Simulation summary

Q: What does PBE+D3(BJ) give for CuGaBr4 in C2/m, monoclinic (uniaxial strain ε = +1% along [010])?
A: The volume is 24.8 Å³ per atom.

Task: estimate the MS2 result for Cd2STe in P3m1, trigonal.
Answer: volume 29.5 Å³ per atom

Q: What does PET-OMAD-S (machine-learned potential) give for In5AlP5As in P3m1, trigonal?
A: The volume is 25.0 Å³ per atom.

Task: estimate the DFT-PBE result for Cu3Au-type Pt3Sn (at 8 GPa).
Answer: volume 16.1 Å³ per atom
Experimentally, Pt3Sn (Pm-3m) at ambient pressure has a volume of 16.00 Å³/atom (diffraction).

Q: What does DFT-PBE give for LaPt2B in P6_222, hexagonal (biaxial ε∥ = +4.5%, (0001) plane)?
A: The volume is 18.3 Å³ per atom.
As measured, unstrained LaPt2B (P6222) has a volume of 17.38 Å³/atom (diffraction).

Q: What does DFT-PBEsol give for L12 CoNi3 in Pm-3m, cubic?
A: The volume is 10.4 Å³ per atom.

Task: estimate the DFT-PBEsol result for CoGe in Pnma, orthorhombic.
Answer: volume 12.7 Å³ per atom

Task: estimate the PET-OMAD-S (machine-learned potential) result for CoCuTe4 in P2_1/c, monoclinic (biaxial ε∥ = -1.5%, (001) plane).
Answer: volume 21.2 Å³ per atom